{"formula": "scheelite-type lead tungstate", "sg": "I4₁/a, #88", "xc": "r²SCAN0", "theoretical band gap [eV]": 5.50, "measured": "band gap = 3.9 eV (scheelite)"}
{"formula": "bcc tantalum", "xc": "revPBE+D3", "volume [Å³ per atom]": 17.6, "measured": "volume = 18.06 Å³/atom (diffraction)"}
{"formula": "gadolinium orthoferrite (GdFeO₃)", "xc": "PBE+U", "static permittivity": 32.3}
{"formula": "rocksalt sodium bromide", "sg": "Fm3̄m, #225", "xc": "OFR2", "remark": "without LO-TO splitting", "top optical phonon [cm⁻¹]": 147, "measured": "NaBr (Fm-3m): highest zone-centre phonon = 135 cm⁻¹ (film, far-infrared transmission)"}